Simulation summary

| Compound | Space group | System | observed | Theory | Remark | Result |
|---|---|---|---|---|---|---|
| RbHg₄In₂Ga₃Se₆S₆ | P1 | - | - | r²SCAN | - | compression modulus 31 GPa |
| Li₂AgI₃ | Cmc2₁ | substitutional Te on the I site | - | r2SCAN+rVV10, against HSE06's band edges | - | distance of the deepest charge transition level from the closer band edge 1.54 eV; acceptor charge transition level referenced to the VBM 1.54 eV; classical capture barrier 3.88 eV; E_peak of the acceptor emission 1.92 eV |
| HfCoRu2Al2 | P-3m1 | - | - | r²SCAN | - | compression modulus 205 GPa |
| TaSbO₄ | C2/c | - | TaSbO4 (Pnna): volume 13.37 Å³/atom (diffraction) | r²SCAN | - | volume 14 Å³ per atom |
| TaNbSb | P4/nmm | - | - | r²SCAN | - | theoretical density 10.94 g/cc; formation energy with respect to competing phases 105 meV/atom; E_coh 5.82 eV per atom; N(EF) 0.56 per eV per atom |
| Co₂Sn₁₃ | P1̄ | (001) surface plane, NSP calculation | - | r²SCAN | - | surface energy per unit area 0.5 J/m² |
| BaAuC4 | P6/mmm | - | - | r2SCAN+rVV10 | - | volume 16 Å³ per atom |
| Ta₂Si | I4/mcm | (312) surface plane | - | r²SCAN | - | surface energy per unit area 2.8 J/m² |
| MnVO₄ | Cmcm | - | - | r2SCAN+U | - | max. atomic moment 3.37 μB; saturation magnetization 0.00 T; E(lowest non-FM order) − E(FM) -41 meV per magnetic atom |
| Dy₃Ni₆Al₂ | Im3̄m | - | - | r²SCAN | - | ΔEf -0.6 eV per atom |
| cubic CsK₂Sb | - | - | - | r2SCAN+rVV10 | - | shear elastic modulus 11 GPa; elastic modulus (E) 27 GPa |
| Ni₉Cu₃Ge₄Si₂ | P6̄2m | (112̄2) surface plane, NSP calculation | - | r²SCAN | - | surface energy per unit area 1.4 J/m² |
| KC3H3O4N2·H2O | Pnnm | - | - | HSE | - | computed smallest valence-to-conduction band separation at the same k-point 4.89 eV |
| CaFeTeO₆ | P312 | - | - | r2SCAN+U | - | theoretical density 4.65 g/cc; formation energy with respect to competing phases 33 meV/atom |
| CsTa13Nb8Si14N42 | P-6 | - | - | r²SCAN | - | compression modulus 91 GPa |
| As2O3 | Pnn2 | - | As2O3 (P21/c): volume 15.74 Å³/atom (diffraction) | r²SCAN | - | volume 17 Å³ per atom |
| Li₇MgGa₃Al₄O₁₅ | C2/m | - | - | r²SCAN | - | computed smallest valence-to-conduction band separation at the same k-point 5.60 eV |
| Rb5In4I9 | P4/mmm | - | - | r2SCAN+rVV10 | - | volume 39 Å³ per atom |
| K₂Sr₁₄Ge₃Te₉ | P2 | (001) surface plane | - | r2SCAN+rVV10 | may be polar | surface energy per unit area 0.6 J/m² |
| ScMg₂Rh₃ | P3̄m1 | - | - | r²SCAN | - | theoretical density 7.28 g/cc; formation energy with respect to competing phases -7 meV/atom; E_coh 4.69 eV per atom; N(EF) 0.40 per eV per atom |
| Rb₄Bi₂Hf₂O₉ | R3̄m | - | - | r²SCAN | - | magnetic moment per atom 0.0 μB per atom |
| Mn₃O₂(TeO₃)₂ | C2/c | - | - | r2SCAN+U+rVV10 | the magnetic order is undecided | max. atomic moment 4.13 μB; saturation magnetization 0.20 T; E(lowest non-FM order) − E(FM) -19 meV per magnetic atom |
| PbSe | Cmcm | - | PbSe (NaCl type, Fm-3m): electron mass 0.3 m_e (300 K, density-of-states) | r2SCAN, over all directions | - | CBM effective mass 0.17 m_e |
| V₆Mo₅Ru | Immm | - | - | r²SCAN | - | ΔEf -0.2 eV per atom |